According to PBEsol, O2Si (Ima2) has a volume of 18.2 Å³ per atom. In experiments on O2Si (P3221), the volume is 12.55 Å³/atom (diffraction). According to PBEsol, TaZr (Pm-3m) has a volume of 19.6 Å³ per atom. At the PBEsol level, Ge3S3Sb2Te3 (Cm) (biaxial ε∥ = +0.75%, (100) plane) shows a volume of 26.2 Å³ per atom. According to PBEsol, Ba2LaTaO6 (R-3) (+1% biaxial strain in the (0001) plane) has a volume of 16.2 Å³ per atom. According to r2SCAN, AlInP2 (P-4m2) (biaxial ε∥ = -0.8%, (001) plane) has a volume of 22.8 Å³ per atom. According to PET-OMat-S (machine-learned potential), wurtzite BN (biaxial ε∥ = +0.5%, (10-10) plane) has a volume of 6.0 Å³ per atom. In experiments on unstrained BN (F-43m), the volume is 5.91 Å³/atom (diffraction). At the PBEsol level, InBN2 (R3m) (at 1 GPa) shows a volume of 10.4 Å³ per atom. According to GFN1-xTB (tight binding), Co4GeSi3 (R3) has a volume of 11.6 Å³ per atom. According to PBE, AsCuV4 (P4/mcc) has a volume of 13.8 Å³ per atom. At the r2SCAN level, TaW2 (Fmmm) (biaxial ε∥ = +0.75%, (001) plane) shows a volume of 16.6 Å³ per atom. At the SevenNet-0 (machine-learned potential) level, Li4In2GaAs (R-3m) (+0.8% uniaxial strain along [11-20]) shows a volume of 17.9 Å³ per atom. According to r2SCAN, GeO8Si3 (P312) has a volume of 16.1 Å³ per atom. At the r2SCAN+D3(BJ) level, Ti4Se3Te5 (Pm) shows a volume of 25.7 Å³ per atom. At the PBE level, zinc-blende GaP shows a volume of 21.0 Å³ per atom. Experimentally, it has a volume of 20.24 Å³/atom (diffraction). According to PBE, Cr3GaInMn (P4mm) has a volume of 13.5 Å³ per atom. According to PBEsol, four-layer hexagonal BaO3Ru (biaxial ε∥ = +1.5%, (0001) plane) has a volume of 13.6 Å³ per atom. In the lab, unstrained BaO3Ru (R-3m) shows a volume of 13.78 Å³/atom (diffraction). At the PBEsol level, CoO2Zn (P3m1) (P3m1 ordering, 50% unlike pairs) shows a volume of 11.6 Å³ per atom. At the LDA level, AsB2In2N3 (P-6m2) shows a volume of 12.9 Å³ per atom. At the PBE level, Pb2TiSnO6 (R3m) shows a volume of 13.4 Å³ per atom. According to PET-OMat-S (machine-learned potential), Ti (Im-3m) has a volume of 17.2 Å³ per atom. When it is measured, the volume is 17.68 Å³/atom (298 K, diffraction). At the PET-MAD-S 1.6 (machine-learned potential) level, B3 BeSe shows a volume of 17.2 Å³ per atom. According to RPBE, GeSi (P3m1) has a volume of 22.8 Å³ per atom. According to PET-MAD-S 1.6 (machine-learned potential), Si4Ti3W (Pmm2) (-1% uniaxial strain parallel to [001]) has a volume of 14.6 Å³ per atom. At the MACE-MPA-0 (machine-learned potential) level, defect pyrochlore AgO3Ta (biaxial ε∥ = -1.2%, (110) plane) shows a volume of 14.4 Å³ per atom. In the lab, unstrained AgO3Ta (R3c) shows a volume of 12.10 Å³/atom (diffraction).